We ran DD-RSH-CAM on AgAlSe₂ [P3m1] (+1% strain applied along the [1-100] axis) and found that its calculated smallest direct gap is 2.027 eV. When unstrained AgAlSe2 (I-42d) is measured, the band gap is 2.55 eV.
When CdHgS₂ [R3m] (at a pressure of 3 GPa) is calculated with HSE, the calculated smallest direct gap is 1.094 eV.
We ran HSE on MgBeSe2 [Cm] and found that its calculated smallest direct gap is 3.916 eV.
We ran HSE on RbLaSnBr6 [P312] (+2% biaxial strain in the (11-20) plane) and found that its calculated smallest direct gap is 4.334 eV.
When AlCoLiV [F-43m] (-2.4% isotropic strain within the (001) plane) is calculated with r²SCAN, the calculated smallest direct gap is 0.951 eV.
We ran revM11 on SnSi3 [P-4m2] (-1.5% uniaxial strain along [100]) and found that its calculated smallest direct gap is 4.782 eV.
When Cl₃PSr₃ [Pm-3m] (using the Ca₃PCl₃ cell parameters) is calculated with GGA-PBEsol, the calculated smallest direct gap is 0.873 eV.
When Rb₂S₄ScY [P-3m1] (using the Cs₂YScS₄ cell parameters) is calculated with r²SCAN, the calculated smallest direct gap is 2.839 eV.
We ran r2SCAN+rVV10 on CdAl4Sb4S [R3m] and found that its calculated smallest direct gap is 0.991 eV.
We ran mBEEF on F₆HfRb₂ [Fm-3m] and found that its calculated smallest direct gap is 8.129 eV.
We ran DFT-LDA on Sn3S4Se2 [C2/m] and found that its calculated smallest direct gap is 0.942 eV.
When LiSTl [P3m1] is calculated with HSEsol, the calculated smallest direct gap is 2.478 eV.